Crystal & Space group & Case & Method & Remark & Result & lab value \\
\hline
Li₁₁Mg₂Ga₅Al₆O₂₄ & C2/m & - & DFT (r2SCAN) & - & V/N 8.4 Å³/atom & - \\
Rb₂Ba₃Mo₃Re₂O₂₀ & I4̄ & - & DFT (r2SCAN) & - & mass per unit volume 4.87 g/cm³; energy relative to competing phases 22 meV/atom; cohesion energy 5.67 eV atom⁻¹ & - \\
Au₂In intermetallic & I4/mmm & - & r2SCAN with the RPA's correction & - & RPA-corrected average energy of a set of vacancies 0.93 eV & - \\
nickel platinum oxide (NiPt₂O₆) & Pnnm & spin polarization neglected & DFT (r2SCAN) & - & ΔE_f -0.69 eV atom⁻¹ & - \\
Bi8In3IrTa3SbO28 & P1 & (1-10) surface & DFT (r2SCAN) & may be polar & γ_surf 0.92 J m⁻² & - \\
Zn3GeTe5 & P1 & - & r2SCAN+rVV10 & - & modulus of rigidity (G) 22 GPa; Young's modulus (Y) 55 GPa & - \\
NaGaSi₂O₆ & Pbcn & - & hybrid DFT (HSE06) & - & calculated VBM–CBM gap 6.32 eV & - \\
calcium yttrium oxide (Ca₃Y₂O₆) & P3̄m1 & - & DFT (r2SCAN) & - & V/N 13.9 Å³/atom & - \\
Mg₃Hf₄Co₄Cu₃Sb₇(112̄0) slab & R3 & spin polarization neglected & DFT (r2SCAN) & may be polar & γ_surf 1.48 J m⁻² & - \\
CsAsS₃ & Cmce & - & r2SCAN+rVV10 & - & mass per unit volume 3.29 g/cm³; energy relative to competing phases 7 meV/atom; cohesion energy 3.26 eV atom⁻¹ & - \\
Ti₃W₂NiCu₃ intermetallic & Cmcm & - & DFT (r2SCAN) & - & mean energy for a set of vacant lattice sites 2.11 eV & - \\
Bi₂Si₂O₇(010) slab & C2/m & - & DFT-PBEsol & - & γ_surf 0.49 J m⁻² & - \\
Ta3AuC2 & P-3m1 & - & DFT-PBEsol & - & V/N 13.4 Å³/atom & - \\
palladium boride (Pd₈B) & Fm3̄m & - & DFT (r2SCAN) & - & net spin moment 0.00 Bohr magnetons per atom & - \\
Ba₄SiN₄ & P4̄3n & - & r2SCAN+rVV10 & - & mass per unit volume 6.12 g/cm³; energy relative to competing phases 102 meV/atom; cohesion energy 4.58 eV atom⁻¹ & - \\
Li₂Mg₅BeIn₂Te₁₀ & P1 & - & derived from HSE06, and from the study of doping limits (r2SCAN+rVV10, against HSE06's band edges) & - & doping-limit window width 0.65 eV & - \\
calcite-type GaBO3 & R-3c & - & DFT (r2SCAN) & - & energy relative to competing phases -28 meV/atom & - \\
Hf6N & Pmma & - & DFT (r2SCAN) & - & modulus of rigidity (G) 78 GPa; Young's modulus (Y) 195 GPa & - \\
Mn₄Al₅Bi intermetallic & P4/nmm & - & DFT (r2SCAN) & - & V/N 16.5 Å³/atom & - \\
silicon diselenide (SiSe₂) & P4₂/nmc & - & DFT (r2SCAN) & - & ΔE_f -0.45 eV atom⁻¹ & SiSe2 (Ibam): formation enthalpy = -180 kJ/mol, or -0.61 eV/atom (298 K, thermochemical tables) \\
neodymium copper oxide (NdCuO₃) & R3̄c & (101̄7) face & DFT (r2SCAN) & may be polar & γ_surf 1.47 J m⁻² & - \\
ordered BeHf₀.₅Zr₀.₅Te & P2₁/m & - & r2SCAN+rVV10 & - & bulk elastic modulus 52 GPa & - \\
Li₈Ca₅MgSi₄N₁₂ & C2/m & - & hybrid DFT (HSE06) & - & calculated VBM–CBM gap 3.66 eV & - \\
magnesium molybdenum boride (MgMo₃B₈) & Fmmm & - & DFT (r2SCAN) & - & ΔE_f -0.33 eV atom⁻¹ & - \\
Ga8SbAs7 & F-43m & - & DFT (r2SCAN) & - & mass per unit volume 5.32 g/cm³; energy relative to competing phases 18 meV/atom; cohesion energy 3.24 eV atom⁻¹ & - \\
Cs2SrTaO4F & Cmcm & - & DFT (r2SCAN) & - & mass per unit volume 5.36 g/cm³; cohesion energy 5.56 eV atom⁻¹ & - \\
La2MgPtO6 & P21/c & - & r2SCAN+rVV10 & - & mass per unit volume 7.98 g/cm³; energy relative to competing phases -78 meV/atom; cohesion energy 6.14 eV atom⁻¹ & - \\
barium vanadium oxide (Ba₁₀V₆O₂₅) & P6̄ & - & r2SCAN+rVV10 & - & V/N 18.0 Å³/atom & - \\
MnFe3AuN4 & R3m & - & DFT (r2SCAN) & - & net spin moment 0.00 Bohr magnetons per atom & - \\
Be2Te3O8 & C2/c & - & DFT (r2SCAN) & - & modulus of rigidity (G) 22 GPa; Young's modulus (Y) 54 GPa & - \\
W3TeS5 & Cm & - & DD-RSH-CAM with spin-orbit coupling & - & calculated VBM–CBM gap 1.21 eV & - \\
LaHfN2 & P63/mmc & - & DFT (r2SCAN) & - & net spin moment 0.00 Bohr magnetons per atom & - \\